First-principles data

Formula  Space group  Case  Method  Remark  Calculated bandgap energy [eV]  measured
trigonal Ir2CoAl  P3m1  (11-20) face, 4.1 Å thick layer  DFT-HSE06  -  0.00  -
rhombohedral Zr2Ti2CN3  R3m  (11-20) face, 4.7 Å thick layer  WC  -  0.00  -
orthorhombic RbCuMnTe2  F222  -  HSEsol  -  1.69  -
tetragonal Hf4CoBi2  I4/mcm  -  DFT-HSE06  -  0.00  -
monoclinic Y8Zn2In  C2/m  (110) face, 4.8 Å thick layer  DFT-PBEsol  -  0.00  -
tetragonal Ti6Mo3WRh2  I4mm  -  DFT (LDA)  -  0.00  -
orthorhombic CoNiSi  Pnma  (110) face, 8.8 Å thick layer  DFT-HSE06  -  0.00  -
rhombohedral VMo4  R-3m  (0001) face, 17.9 Å thick layer  mBEEF  -  0.00  -
rhombohedral Ta2Nb2C3  R-3m  -  DFT-PBEsol  -  0.00  -
triclinic CuC4NH3I  P-1  -  HSE06+D3  -  2.01  optical gap = 2.28 eV (powder, diffuse reflectance)
tetragonal Nb8Au  I4/mmm  (110) face, 13.7 Å thick layer  HISS  -  0.00  -
monoclinic VPtS4  C2/m  -  rVV10  -  0.00  -
hexagonal NbPdSi  P-62m  (10-10) face, 3.7 Å thick layer  mBEEF  -  0.00  -
Zn2ZrF8  C2/m  -  WC  -  4.92  -
NaGaAs  C2/m  -  DFT-r2SCAN  -  0.45  -
orthorhombic ScIn2N3  Immm  -  HSEsol  -  1.85  -
Ca4MgS5  Immm  -  DFT (LDA)  -  2.30  -
orthorhombic FrAuSe  Cmcm  -  sX-LDA  -  1.99  -
rhombohedral CsSrBr3  R-3  (11-20) face, 8.1 Å thick layer  DFT-HSE06  -  5.37  -
monoclinic LiAuS2  C2/m  (100) face, 13.4 Å thick layer  DFT-r2SCAN  doubtful: two programs disagree under PBEsol  0.68  -
CoPt2Ni2  R3m  (11-20) surface, 9.2 Å film  DFT-r2SCAN  -  0.00  -
Sc2NiAl4Si2  -  (001) film, roughly 9 angstroms thick, using the ordered phase's crystallographic axes, outermost scandium atoms replaced by magnesium  optB88-vdW  -  0.00  -
rhombohedral InGa4NAs4  R3m  (11-20) face, 5.9 Å thick layer  HISS  -  1.50  -
tetragonal VFeGa  I4mm  (110) face, 14.1 Å thick layer  DFT-HSE06  -  0.00  -